Calculated properties

Q: What does PBEsol give for HfNbCN (P-6m2) (remark: without LO-TO splitting)?
A: The ω_max(Γ) is 715 cm⁻¹.

Task: estimate the HSE06 result for Ga2AlPSb2 (P3m1, No. 156) (remark: without LO-TO splitting).
Answer: ω_max(Γ) 357 cm⁻¹

Q: What does r2SCAN+D3(BJ) give for 2H-AgAlO2 (biaxial ε∥ = +0.75%, (11-20) plane) (remark: without LO-TO splitting)?
A: The ω_max(Γ) is 806 cm⁻¹.
Experiment gives unstrained AgAlO2 (3-layer polytype, R-3m) a highest zone-centre phonon of 711 cm⁻¹ (powder, Raman).

Q: What does HSE06 give for MgVGe (P4/nmm, No. 129) (at 4 GPa) (remark: without LO-TO splitting)?
A: The ω_max(Γ) is 316 cm⁻¹.

Q: What does rVV10 give for In2Ga2S3Se (R3m, No. 160) (biaxial ε∥ = +2%, (0001) plane) (remark: without LO-TO splitting)?
A: The ω_max(Γ) is 287 cm⁻¹.

Q: What does SevenNet-0+D3(BJ) (machine-learned potential) give for SiHF3 (Cmc2_1, No. 36) (at 6 GPa) (remark: without LO-TO splitting)?
A: The ω_max(Γ) is 2673 cm⁻¹.

Task: estimate the r2SCAN result for HfIrCu (Cmcm, No. 63) (biaxial ε∥ = -0.8%, (010) plane) (remark: without LO-TO splitting).
Answer: ω_max(Γ) 240 cm⁻¹

Q: What does PET-OMat-S (machine-learned potential) give for In4GaPAs4 (R3m, No. 160) (biaxial ε∥ = +1.5%, (0001) plane) (remark: without LO-TO splitting)?
A: The ω_max(Γ) is 320 cm⁻¹.